Calculations on Zn4SnSiGe2P8 (Cm) with PET-OMAD-S (machine-learned potential) yield a shear modulus (Hill average) of 36.67 GPa, a Young's modulus (Hill average) of 94.46 GPa, a highest zone-centre vibration of the computed cell of 479.1 cm⁻¹, an energy of mixing from Zn2SiGeP4 and Zn2SnGeP4 in the Pm structure of 1.864 meV/atom, a Poisson's ratio (Hill average) of 0.288 and a longitudinal speed of sound in a polycrystal of 5.465 km/s.

With PET-OMat-S (machine-learned potential), we obtain for KTl2Br3 (Immm) a shear modulus (Hill average) of 6.82 GPa, a Young's modulus (Hill average) of 17.71 GPa, a Poisson's ratio (Hill average) of 0.299, a longitudinal speed of sound in a polycrystal of 2.193 km/s, a transverse speed of sound in a polycrystal of 1.175 km/s and an elastic Debye temperature of 115.7 K.

Calculations on LaRh2SbAs (P4/nmm) with PET-OMat-S (machine-learned potential) yield a shear modulus (Hill average) of 36.21 GPa, a Young's modulus (Hill average) of 98.50 GPa, an elastic constant C11 of 167.9 GPa, an elastic constant C12 of 80.46 GPa, an elastic constant C13 of 97.14 GPa and an elastic constant C33 of 172.7 GPa.

With r2SCAN, we obtain for CuSbTe (Pnma) a shear modulus (Hill average) of 22.65 GPa, a Young's modulus (Hill average) of 59.24 GPa, a Poisson's ratio (Hill average) of 0.307, a longitudinal speed of sound in a polycrystal of 3.659 km/s, a transverse speed of sound in a polycrystal of 1.929 km/s and an elastic Debye temperature of 210.3 K.

With PET-MAD-S 1.6 (machine-learned potential), we obtain for Ag5Sn (R32) a shear modulus (Hill average) of 24.81 GPa, a Young's modulus (Hill average) of 67.81 GPa, an elastic constant C11 of 117.2 GPa, an elastic constant C12 of 77.76 GPa, an elastic constant C13 of 59.23 GPa and an elastic constant C33 of 135.3 GPa.

Calculations on TaPtAl (F-43m) with r2SCAN yield a shear modulus (Hill average) of 88.40 GPa, a Young's modulus (Hill average) of 229.6 GPa, an elastic constant C11 of 279.8 GPa, an elastic constant C12 of 144.9 GPa, an elastic constant C44 of 106.0 GPa and a Poisson's ratio (Hill average) of 0.298.

Calculations on Pd7Sn4Pb4 (Pm) with PET-MAD-S 1.6 (machine-learned potential) yield a shear modulus (Hill average) of 25.35 GPa, a Young's modulus (Hill average) of 68.91 GPa, a highest zone-centre vibration of the computed cell of 188.5 cm⁻¹, an energy of mixing from Pd7Sn8 and Pd7Pb8 in the P2/m structure of 8.055 meV/atom, a Poisson's ratio (Hill average) of 0.359 and a longitudinal speed of sound in a polycrystal of 3.291 km/s.

With r2SCAN, we obtain for Zr4Au4AlGa3 (P-43m) a shear modulus (Hill average) of 55.79 GPa, a Young's modulus (Hill average) of 146.2 GPa, an energy of mixing from ZrAuGa and ZrAuAl in the F-43m structure of -0.322 meV/atom, a Poisson's ratio (Hill average) of 0.310, a longitudinal speed of sound in a polycrystal of 4.658 km/s and a transverse speed of sound in a polycrystal of 2.443 km/s.

With PET-OMat-S (machine-learned potential), we obtain for Ti12Hf3In (Imm2) a shear modulus (Hill average) of 31.17 GPa, a Young's modulus (Hill average) of 84.51 GPa, a highest zone-centre vibration of the computed cell of 231.1 cm⁻¹, an energy of mixing from Ti3In and Ti3Hf in the P63/mmc structure of 25.23 meV/atom, a Poisson's ratio (Hill average) of 0.356 and a longitudinal speed of sound in a polycrystal of 4.515 km/s.

Calculations on CdHg4Se2Te3 (I-4m2) with PBEsol yield a shear modulus (Hill average) of 13.62 GPa, a Young's modulus (Hill average) of 37.11 GPa, an elastic constant C11 of 69.49 GPa, an elastic constant C12 of 27.03 GPa, an elastic constant C13 of 39.65 GPa and an elastic constant C33 of 54.26 GPa.

Calculations on Co3NiIn12 (Amm2) with PET-OMat-S (machine-learned potential) yield a shear modulus (Hill average) of 30.05 GPa, a Young's modulus (Hill average) of 78.23 GPa, a highest zone-centre vibration of the computed cell of 222.9 cm⁻¹, an energy of mixing from CoIn3 and NiIn3 in the P42/mnm structure of 0.782 meV/atom, a Poisson's ratio (Hill average) of 0.302 and a longitudinal speed of sound in a polycrystal of 3.669 km/s.

With r2SCAN+rVV10, we obtain for Mg2MnI3Br3 (P1) a shear modulus (Hill average) of 10.19 GPa, a Young's modulus (Hill average) of 25.85 GPa, a largest spin moment on one atom of 4.596 μB, an energy of mixing from Mg2MnI6 and Mg2MnBr6 in the P-31m structure of 11.65 meV/atom and a Poisson's ratio (Hill average) of 0.268.

With rigid-ion Morse (force field), we obtain for Sr5CaO6 (C2/m) a shear modulus (Hill average) of 44.45 GPa, a Young's modulus (Hill average) of 112.8 GPa, a Poisson's ratio (Hill average) of 0.268, a longitudinal speed of sound in a polycrystal of 5.386 km/s, a transverse speed of sound in a polycrystal of 3.031 km/s and an elastic Debye temperature of 395.0 K.

Calculations on AsNbO4 (P-1) with rVV10 yield a shear modulus (Hill average) of 34.83 GPa, a Young's modulus (Hill average) of 85.91 GPa and a Poisson's ratio (Hill average) of 0.233.

Calculations on La4Ag3Sn (I4/mmm) with PET-OMat-S (machine-learned potential) yield a shear modulus (Hill average) of 15.61 GPa, a Young's modulus (Hill average) of 42.28 GPa, an elastic constant C11 of 73.12 GPa, an elastic constant C12 of 30.99 GPa, an elastic constant C13 of 41.73 GPa and an elastic constant C33 of 59.30 GPa.

With MACE-MPA-0 (machine-learned potential), we obtain for chalcopyrite CuBSe2 a shear modulus (Hill average) of 36.38 GPa, a Young's modulus (Hill average) of 96.03 GPa, an elastic constant C11 of 129.4 GPa, an elastic constant C12 of 71.65 GPa, an elastic constant C13 of 71.74 GPa and an elastic constant C33 of 112.4 GPa.

Calculations on GaB3N3P (P3m1) with PET-OMAD-S (machine-learned potential) yield a shear modulus (Hill average) of 148.1 GPa, a Young's modulus (Hill average) of 366.3 GPa, an elastic constant C11 of 384.8 GPa, an elastic constant C12 of 138.1 GPa, an elastic constant C13 of 112.7 GPa and an elastic constant C33 of 631.9 GPa.

With SevenNet-0 (machine-learned potential), we obtain for Y3RhPd2InSn2 (Amm2) (remark: doubtful: it relaxed to a cell whose proportions differ from the given one's by over 8%) a shear modulus (Hill average) of 14.01 GPa, a Young's modulus (Hill average) of 39.99 GPa, a Poisson's ratio (Hill average) of 0.427, a longitudinal speed of sound in a polycrystal of 3.750 km/s, a transverse speed of sound in a polycrystal of 1.338 km/s and an elastic Debye temperature of 161.4 K.

With CHGNet 0.3.0 (machine-learned potential), we obtain for W4Al3InO16 (P-1) a shear modulus (Hill average) of 60.45 GPa, a Young's modulus (Hill average) of 162.9 GPa, a highest zone-centre vibration of the computed cell of 788.4 cm⁻¹, an energy of mixing from WAlO4 and WInO4 in the I41/a structure of 17.40 meV/atom, a Poisson's ratio (Hill average) of 0.348 and a longitudinal speed of sound in a polycrystal of 5.952 km/s.

Calculations on La2InGe (Amm2) with PET-OMat-S (machine-learned potential) yield a shear modulus (Hill average) of 26.35 GPa, a Young's modulus (Hill average) of 67.39 GPa, a Poisson's ratio (Hill average) of 0.279, a longitudinal speed of sound in a polycrystal of 3.656 km/s, a transverse speed of sound in a polycrystal of 2.024 km/s and an elastic Debye temperature of 216.0 K.

With MACE-MPA-0 (machine-learned potential), we obtain for CaZnGe (P-6m2) a shear modulus (Hill average) of 30.52 GPa, a Young's modulus (Hill average) of 75.11 GPa, an elastic constant C11 of 120.0 GPa, an elastic constant C12 of 33.48 GPa, an elastic constant C13 of 30.83 GPa and an elastic constant C33 of 42.85 GPa.

Calculations on TaPd2Au (Fmmm) with SevenNet-0 (machine-learned potential) yield a shear modulus (Hill average) of 46.35 GPa, a Young's modulus (Hill average) of 129.5 GPa, a Poisson's ratio (Hill average) of 0.397, a longitudinal speed of sound in a polycrystal of 4.240 km/s, a transverse speed of sound in a polycrystal of 1.753 km/s and an elastic Debye temperature of 233.1 K.

Calculations on Sn3PtS8 (P-3m1) with PET-MAD-S 1.6+D3(BJ) (machine-learned potential) yield a shear modulus (Hill average) of 26.05 GPa, a Young's modulus (Hill average) of 64.91 GPa, an elastic constant C11 of 142.7 GPa, an elastic constant C12 of 42.30 GPa, an elastic constant C13 of 16.33 GPa and an elastic constant C33 of 37.19 GPa.

With optPBE-vdW, we obtain for Zr3TeSe2 (R32) a shear modulus (Hill average) of 63.11 GPa, a Young's modulus (Hill average) of 157.7 GPa, a highest zone-centre vibration of the computed cell of 233.2 cm⁻¹, an energy of mixing from ZrTe and ZrSe in the P-6m2 structure of 43.44 meV/atom, a Poisson's ratio (Hill average) of 0.250 and a longitudinal speed of sound in a polycrystal of 5.180 km/s.

With EAM (force field), we obtain for Co2Cu2Al (I4/mmm) a shear modulus (Hill average) of 30.14 GPa, a Young's modulus (Hill average) of 81.71 GPa, an elastic constant C11 of 111.4 GPa, an elastic constant C12 of 97.34 GPa, an elastic constant C13 of 94.80 GPa and an elastic constant C33 of 91.58 GPa.

Calculations on TiNiGe half-Heusler with HSE06 yield a shear modulus (Hill average) of 94.95 GPa, a Young's modulus (Hill average) of 238.8 GPa, an elastic constant C11 of 270.1 GPa, an elastic constant C12 of 111.4 GPa, an elastic constant C44 of 107.0 GPa and a Poisson's ratio (Hill average) of 0.258.

Calculations on Sb4Se4TeS (C2/m) with BEEF-vdW yield a shear modulus (Hill average) of 10.80 GPa, a Young's modulus (Hill average) of 26.34 GPa, a highest zone-centre vibration of the computed cell of 195.5 cm⁻¹ and a Poisson's ratio (Hill average) of 0.219.

With EAM (force field), we obtain for TiTa2Mo3 (P4/mmm) a shear modulus (Hill average) of 86.16 GPa, a Young's modulus (Hill average) of 226.7 GPa, an elastic constant C11 of 298.1 GPa, an elastic constant C12 of 160.1 GPa, an elastic constant C13 of 158.1 GPa and an elastic constant C33 of 295.2 GPa.

With PET-MAD-S 1.6 (machine-learned potential), we obtain for Sc2GaSn3 (I4_1/amd) a shear modulus (Hill average) of 38.72 GPa, a Young's modulus (Hill average) of 96.26 GPa, an elastic constant C11 of 112.5 GPa, an elastic constant C12 of 59.69 GPa, an elastic constant C13 of 33.88 GPa and an elastic constant C33 of 91.92 GPa.

With rVV10, we obtain for Ga2TeSe (Pnma) a shear modulus (Hill average) of 14.52 GPa, a Young's modulus (Hill average) of 36.88 GPa and a Poisson's ratio (Hill average) of 0.270.

With MEAM (force field), we obtain for FeCoNi (Pnma) a shear modulus (Hill average) of 74.66 GPa, a Young's modulus (Hill average) of 198.7 GPa, a Poisson's ratio (Hill average) of 0.331, a longitudinal speed of sound in a polycrystal of 5.914 km/s, a transverse speed of sound in a polycrystal of 2.974 km/s and an elastic Debye temperature of 441.5 K. Experiment gives FeCoNi (alloy, Fm-3m) a shear modulus of 65 GPa (isotropic average from single-crystal sound velocities). Experiment gives FeCoNi (Fm-3m) a Poisson's ratio of 0.35 (polycrystal). Experiment gives FeCoNi (fcc, Fm-3m) a Young's modulus of 162.3 GPa (tensile test).

With SevenNet-l3i5 (machine-learned potential), we obtain for NiIn2 (Fm-3m) a shear modulus (Hill average) of 22.14 GPa, a Young's modulus (Hill average) of 60.58 GPa, an elastic constant C11 of 114.2 GPa, an elastic constant C12 of 57.85 GPa, an elastic constant C44 of 18.82 GPa and a Poisson's ratio (Hill average) of 0.368.